First-principles data

* Ta2MoAlN2 (P4/nmm), Ga substituting for Al, 1 in 8: DFT-r2SCAN cell length a 3.068 Å, unit-cell parameter c 15.57 Å, average nearest-neighbor distance at the doped site 2.482 Å, relative variation of the volume per atom 0.235 %
* Ni$_{6}$VGe$_{6}$ (P6/mmm), (10$\bar{1}$1) face, slab thickness = 7.5 Å: r2SCAN+rVV10 net magnetization 0.36 Bohr magnetons per atom
* La$_{3}$Te$_{2}$S (P$\bar{3}$m1): DFT-PBEsol elastic stiffness constant C$_{33}$ 88.09 GPa, elastic stiffness constant C$_{44}$ 57.41 GPa, VRH Poisson's ratio 0.310, isotropic aggregate V$_{P}$ 4.072 km/s, speed of sound (shear waves, polycrystal) 2.138 km/s, θ$_{D}$ from elastic constants 229.8 K
* SrAg2Te2 (C2/c), (001) surface, 13.5 Å film: HISS calculated smallest direct gap 1.972 eV
* CrAgSrSe$_{3}$ (P2$_{1}$/m): MVS max. atomic spin moment m$_{s}$ 3.331 Bohr magnetons
* Co$_{5}$Fe (P4/mmm), (110) face, slab thickness = 5.2 Å: DFT-HSE06 calculated energy band gap 0.00 eV
* ScLuS$_{2}$Br$_{2}$ (Pmm2), 2D slab, 1-layer slab: r2SCAN+D3(BJ) cleaving energy 0.23 J/m^2
* TiLi$_{2}$TeO$_{6}$ (R3): DFT-HSE06 calculated largest E$_{g}$ near the Fermi energy 4.035 eV, calculated highest occupied to lowest unoccupied eigenvalue gap 4.035 eV [experiment: TiLi2TeO6 (Pnn2): band gap = 3.67 eV]
* Ta4Co3Ir3Al6 (Fmm2): DFT-r2SCAN density of states N(E) averaged over approximately E$_{F}$ ± 0.4 eV 0.627 states/eV per atom, spin polarisation in the vicinity of the Fermi level -8.24 %, max. atomic spin moment m$_{s}$ 1.560 Bohr magnetons
* Pb7HgTe8 (Pmmm), Bi substituting for Te (site 1 of 5), 1 in 16: DFT-r2SCAN substitution energy E$_{sub}$ 1.65 eV
* Cu$_{2}$BeBr$_{4}$ (I$\bar{4}$2m): DFT-HSE06 calculated largest E$_{g}$ near the Fermi energy 3.615 eV, calculated highest occupied to lowest unoccupied eigenvalue gap 3.615 eV
* Ni$_{2}$IrSb$_{6}$ (P$\bar{3}$1m), (11$\bar{2}$0) face, slab thickness = 9.9 Å: DFT-r2SCAN average distance from each atom to its closest neighbor 2.517 Å, film thickness t from the outermost nuclear positions 8.844 Å, closest atom–atom distance 2.448 Å
* CaSb$_{2}$F$_{12}$ (C2), 2D slab, 2 layers thick: r2SCAN+D4 conduction band minimum below the vacuum level 5.38 eV
* ordered Si$_{0.5}$Sn$_{0.5}$ (C2), (100) face, 13.2 Å layer with hydrogen surface passivation: DFT-HSE06 E$_{vac}$ − E$_{VBM}$ 4.95 eV
* Ni$_{3}$Pd$_{4}$TiGe$_{4}$ (P$\bar{4}$2m), (001) face, slab thickness = 6.4 Å: HISS net magnetization 0.15 Bohr magnetons per atom
* Al$_{6}$NiCo (R3m): MACE-MPA-0 (machine-learned potential) bulk modulus B 107 GPa
* Zr$_{4}$N$_{3}$ (I4/mmm), (100) face, slab thickness = 11.4 Å: DFT-PBEsol density of states N(E) averaged over approximately E$_{F}$ ± 0.2 eV 0.525 states/eV per atom
* Cu$_{3}$CdMgSi (P6$_{3}$mc): DFT-HSE06 (remark: doubtful: it includes the strain energy of another functional's geometry) E$_{form}$ -0.14 eV/atom
* In$_{8}$La$_{3}$Ca (R3m): DFT-PBEsol cell volume per atom 26.2 Å3/atom
* rutile vanadium(IV) oxide: DFT-PBEsol cell volume per atom 9.6 Å3/atom [experiment: volume = 9.77 Å³/atom (diffraction)]
* Nb$_{2}$Ta$_{6}$CN$_{3}$ (P2/m): r2SCAN+D3(BJ)-ATM density of states N(E) averaged over approximately E$_{F}$ ± 0.4 eV 0.397 states/eV per atom
* rock-salt niobium(IV) carbide (Fm$\bar{3}$m), Pt atom occupying a Nb lattice site (Pt$_\text{Nb}$), site fraction 1/27: HSE12s density of states N(E) averaged over approximately E$_{F}$ ± 0.4 eV 0.318 states/eV per atom
* Mg2TiGeN4 (Pmn21): DFT-HSE06 m$_{h}$* (harmonic average over directions) 1.374 mₑ
* beta-Cu$_{4}$Ti, (001) face, slab thickness = 19.2 Å: vdW-DF-cx density of states N(E) averaged over approximately E$_{F}$ ± 0.2 eV 0.508 states/eV per atom